First-principles data

revTPSS predicts that the neutral Ge self-interstitial in GeSi9 [Cm] (germanium-rich, 30 atoms/cell) (remark: doubtful: it includes the strain energy of another functional's geometry) has a formation energy of 3.43 eV.

DFT-PBE predicts that a neutral Zn antisite on the Mg site (site 1 of 2) in Mg2Zn3S5 [Cm] (30-atom host supercell, chemical potentials taken from the elemental phases) has a formation energy of 1.19 eV.

MS2 gives In10Al2AsPSb10 [P1] (remark: doubtful: it includes the strain energy of another functional's geometry) a ΔEf of -0.10 eV per atom.

DFT-PBE predicts that a substitutional Ta impurity at the vanadium site in VPt3 [Pm-3m] (1 in every 8 substituted) has an a of 3.931 Å, an avg. dopant–NN distance (12 neighbors) of 2.785 Å and a change in average atomic volume of 0.930 %.

DFT-PBEsol gives RuCuAl4 (11-20) [R-3m] (8.2 Å thick film) an electron work function of 4.48 eV.

DFT-PBE predicts that HfGeZr2O8 [P-42m] has a density of 7.061 g/cm³, an average distance from each atom to its closest neighbor of 1.977 Å, an a of 5.090 Å, a lattice constant c of 5.097 Å, an average nearest-neighbor distance around Hf (CN = 4) of 2.099 Å and an average nearest-neighbor distance around Ge (CN = 4) of 1.806 Å.

SevenNet-0+D3(BJ) (machine-learned potential) gives Sc3In2AlN6 [C2/m] a V/N of 11.2 Å³ per atom.

DFT-PBE predicts that Sc3Al2N5 (110) [C2/m] (11.6 Å thick film) (remark: doubtful: it includes the strain energy of another functional's geometry) has a surface formation energy of 2.65 J/m².

DFT-PBEsol predicts that Mg3CdO4 [Pm-3m] has a density of 4.875 g/cm³, an average distance from each atom to its closest neighbor of 2.198 Å, an a of 4.396 Å, an average nearest-neighbor distance around Mg (CN = 6) of 2.198 Å and an average nearest-neighbor distance around Cd (CN = 6) of 2.198 Å.

DFT-PBEsol gives Rb substituting for K in Cs2KAgF6 [Fm-3m] (1 in 4) a ΔE_sub of 0.18 eV.

rVV10 predicts that a sheet of alpha-germanium(II) selenide [Pnma] (3L) (remark: doubtful: the k-points may have missed a band edge, or a crossing of bands) has a VBM depth below vacuum of 4.82 eV. Experimentally, GeSe (orthorhombic (GeS-type, Pnma)) has an ionisation energy of 5.47 eV (photoemission).

PET-OMat-S (machine-learned potential) predicts that the (110) surface of Ru2FePb [Fm-3m] (11.0 Å film) has a surface formation energy of 1.40 J/m².

PET-OMAD-S (machine-learned potential) gives the (110) surface of GeCSi4 [P-1] (13.8 Å film) a surface formation energy of 1.81 J/m².

DFT-PBEsol gives YNi2Si2 (100) [I4/mmm] (3.9 Å thick film) a surface formation energy of 1.97 J/m².

DFT-r2SCAN gives InGaN2 (010) [R-3m] (9.5 Å thick film) a VBM depth below vacuum of 4.83 eV.

HSE06@PBE predicts that CuPt-ordered Ga2PAs (11-20) [R3m] (6.0 Å thick film) has a calculated E_gap of 1.00 eV. Experimentally, bulk GaP0.5As0.5 (alloy, F-43m) has a band gap of 2.05 eV.

DFT-PBEsol predicts that a neutral Si-site vacancy in GeSiO4 [Cmmm] (cell size N_atoms = 48) has a mean outward relaxation of the nearest neighbours around the defect of 0.133 Å and a largest displacement magnitude among host-lattice atoms of 0.206 Å.

r²SCAN+D3(BJ)-ATM predicts that the (100) surface of NbSiAs [P4/nmm] (5.2 Å film) has a surface formation energy of 2.31 J/m².

DFT (LDA) gives zinc blende SiSn (110) (H-capped slab of thickness 8.6 Å) a conduction band minimum below the vacuum level of 3.35 eV.

HSEsol predicts that InAl4Sb5 [Cm] has a calculated width of the largest electronic gap close to EF of 1.461 eV and a calculated ε(lowest unoccupied) − ε(highest occupied) of 1.461 eV.

DFT-PBE gives a substitutional Bi impurity at the Te site in Cd4Te3Se [P-43m] (with 8.33% bismuth) an a of 6.503 Å, an avg. dopant–NN distance (4 neighbors) of 2.867 Å and a change in average atomic volume of 0.448 %.

revPBE predicts that the (110) surface of rock-salt TaC [Fm-3m] (15.7 Å film) has an electronic density of states near the Fermi level (within about 0.2 eV) of 0.336 states/eV per atom.

DFT (LDA) gives a (100) film of NbV (≈8 Å thick, V → W substitution at the outermost V sites) (remark: doubtful) an electron work function of 4.16 eV.

HSEsol gives fluorite ceric oxide (111) (6.3 Å thick film) a calculated minimum direct band gap of 3.442 eV. As measured, bulk CeO2 (fluorite, Fm-3m) has a smallest direct gap of 3.37 eV (powder, diffuse reflectance).